Computed values

crystal & space group & case & theory & remark & result & measured \\
\hline
HFeO$_{2}$ & Pmn2$_{1}$ & +1.6% biaxial strain in the (001) plane & GGA-PBEsol & - & atomic volume 7.0 Å³ per atom & unstrained HFeO2 (Cmc21): volume = 9.31 Å³/atom (diffraction) \\
MgCu$_{3}$O$_{4}$ & P-43m & at 4 GPa & DFT-LDA & - & magnetic moment per atom 0.00 μB/atom & - \\
Pb$_{2}$ZrTiO$_{6}$ & P4mm & -2% biaxial strain in the (001) plane & HSE & - & calculated band gap 2.97 eV & - \\
SnSi$_{4}$ & Cm & +1% biaxial strain in the (010) plane, other dimensions held & GGA-PBE & - & calculated lowest direct bandgap 0.510 eV & - \\
CdSSe$_{4}$ & Pmn2$_{1}$ & - & MACE-MPA-0+D3(BJ) (machine-learned potential) & - & atomic volume 31.3 Å³ per atom & - \\
GaAl2PAs2 & P3m1 & +0.5% uniaxial strain along [0001] & GW (G0W0 from LDA) & - & calculated lowest direct bandgap 1.927 eV & - \\
SnSi$_{3}$O$_{8}$ & P3 & - & PET-OMAD-S (machine-learned potential) & - & atomic volume 17.6 Å³ per atom & - \\
AlBN$_{2}$ & R3m & - & GW (G0W0 from PBE) & - & calculated band gap 4.62 eV & - \\
Sn$_{9}$C & Cm & - & PET-OMAD-S (machine-learned potential) & - & atomic volume 29.9 Å³ per atom & - \\
MgHfSi$_{2}$O$_{7}$ & C2 & +2.4% biaxial strain in the (010) plane, other dimensions held & GGA-PBEsol & - & calculated band gap 4.57 eV & - \\
SnSiO$_{4}$ & P-3m1 & on the lattice of GeSiO4 & HSE & - & calculated lowest direct bandgap 4.849 eV & - \\
WMoSe$_{4}$ & - & nanosheet, on the lattice of WMoS4 & GGA-PBEsol & - & ionization potential 5.10 eV & - \\
Rb2SnAs2 & Ibam & - & GGA-PBEsol & - & atomic volume 35.9 Å³ per atom & volume = 36.15 Å³/atom (diffraction) \\
CdZnV$_{2}$O$_{7}$ & Ima2 & - & r²SCAN & - & magnetic moment per atom 0.00 μB/atom & - \\
In$_{3}$Al$_{3}$P$_{4}$As$_{2}$ & Cm & - & GGA-PBEsol & doubtful: it includes the strain energy of another functional's geometry & enthalpy of formation -0.32 eV atom⁻¹ & - \\
Al$_{5}$BN$_{6}$ & R3 & +0.5% biaxial strain in the (0001) plane & GGA-PBEsol & - & atomic volume 9.7 Å³ per atom & - \\
ZrSn$_{3}$O$_{8}$ & P2 & - & mBJ & - & calculated band gap 4.14 eV & - \\
WGePbO6 & P2 & - & GGA-PBEsol & - & avg. NN distance at the W site (4 neighbors) 1.788 Å & - \\
SbFeNi$_{2}$O$_{6}$ & R3 & - & WC & - & highest spin moment of any atom 1.490 Bohr magnetons & - \\
TlSe & P6$_{3}$/mmc & started as NiAs type & PET-OMAD-S (machine-learned potential) & - & atomic volume 26.5 Å³ per atom & TlSe (I4/mcm): volume = 28.02 Å³/atom (diffraction) \\
Pb$_{3}$Hf$_{3}$N$_{8}$ & Imm2 & - & PET-OMAD-S (machine-learned potential) & without LO-TO splitting & ω$_{max}$(Γ) 735 cm⁻¹ & - \\
WMo$_{3}$Te$_{8}$ & Imm2 & - & rVV10 & - & enthalpy of formation -0.13 eV atom⁻¹ & - \\
Ba$_{2}$ZrTiO$_{6}$ & P4/mmm & -1% biaxial strain in the (001) plane & GGA-PBE & - & ε$_{⊥}$ (normal to the (001) plane) 0.660 % & - \\
Ni$_{3}$Au$_{3}$Sn$_{2}$ & Pm & +1% biaxial strain in the (001) plane, other dimensions held & MACE-MPA-0 (machine-learned potential) & - & strain-induced change in total energy 2.469 meV per atom; mean biaxial stress (tension positive) 2.382 GPa & - \\